With r2SCAN+D3, we obtain for double perovskite Ca₂InNbO₆ an atomic volume of 12 Å3/atom. Experiment gives it a volume of 12.52 Å³/atom (diffraction).
Calculations on In₄Te₃ (tetraindium tritelluride) (#58) (geometry: r2SCAN-rVV10) with HISS yield a calculated minimum direct energy gap of 0.61 eV. Experimentally, it has a band gap of 0.46 eV.